DFT results

Compound & Space group & Case & observed & Theory & Computed bandgap [eV] \\
\hline
rock salt lanthanum monoselenide & Fm-3m & - & band gap = 0 eV (NaCl type, a metal, no gap) & r2SCAN & 0.00 \\
monoclinic titanium(IV) pyrophosphate & P21 & - & - & r2SCAN+rVV10 & 3.41 \\
orthorhombic LiPd2CuH2 & Cmmm & - & - & r2SCAN+rVV10 & 0.00 \\
Pt2BeAl & Fm-3m & - & - & r2SCAN & 0.00 \\
B2 potassium iodide & - & - & KI (rocksalt, Fm-3m): band gap = 6.3 eV (80 K, direct, Γ15(3/2)-Γ1 interband threshold, optical absorption) & DD-RSH-CAM with spin-orbit coupling & 5.76 \\
GaAlO3 & Pna21 & - & GaAlO3 (alloy, R-3c): band gap = 6.45 eV (film, XPS energy-loss onset) & HSE06 & 5.36 \\
orthorhombic rubidium cadmium chloride & Pnma & - & - & HSE06 & 5.12 \\
K4SnSe4 & Pnma & - & - & HSE06 & 2.67 \\
rhombohedral Li2TiTeO6 & R-3 & - & Li2TiTeO6 (Pnn2): band gap = 3.67 eV & r2SCAN & 3.16 \\
orthorhombic SrOsO5 & Pbcm & - & - & HSE06 & 2.57 \\
monoclinic MgTeO4 & P2/c & - & - & HSE06 & 3.65 \\
AlWO4 & C2/m & no spin & - & r2SCAN & 1.41 \\
tetragonal HfGeTe & P4/nmm & - & - & HSE06 & 0.00 \\
hexagonal thorium(IV) sulfide & P63mc & - & - & r2SCAN+D4 & 3.18 \\
monoclinic Na3Mg2SbO6 & C2/m & - & - & HSE06 & 5.14 \\
orthorhombic TlGeON & Pca21 & - & - & HSE06+D3 & 3.47 \\
rhombohedral MgAl2SiO6 & R3 & - & - & HSE06 & 7.78 \\
tetragonal Sc2Rh5B2Sb & P4/mbm & - & - & PBEsol & 0.00 \\
orthorhombic ZnSbO2Cl & Cmcm & - & - & r2SCAN+rVV10 & 2.76 \\
rhombohedral Mg3ZnGaTaO8 & R3m & - & - & r2SCAN & 3.25 \\
orthorhombic niobium dioxide bromide & Pbcm & - & - & HSE06 & 2.64 \\
tetragonal TlAlTe2 & I4/mcm & - & - & HSE06 & 1.01 \\
NbAu2 & P6/mmm & - & - & r2SCAN & 0.00 \\
tetragonal CsOs2B2 & I4/mmm & - & - & r2SCAN+rVV10 & 0.00 \\
tetragonal Mo5Ge3 & I4/mcm & - & band gap = 0 eV (metallic, no gap) & r2SCAN & 0.00 \\
In(SeO4)(OH) & Cc & - & - & HSE06 & 4.68 \\
tetragonal copper indium telluride & I-42d & - & band gap = 0.95 eV & HSE06 & 1.04 \\
ZrP2S6 & P42/m & - & - & vdW-DF3-opt2 & 1.56 \\
hexagonal Mo3S6I2 & P-62m & - & - & DD-r2SCANH with spin-orbit coupling & 1.75 \\
cubic NbICl & F-43m & - & - & HSE06+D3 & 2.21 \\
monazite-type BiPO4 & P21/c & - & band gap = 3.92 eV (powder, diffuse reflectance) & DD-r2SCANH with spin-orbit coupling & 5.61 \\
tetragonal Ca2Ni6In & I41/amd & - & - & r2SCAN & 0.00 \\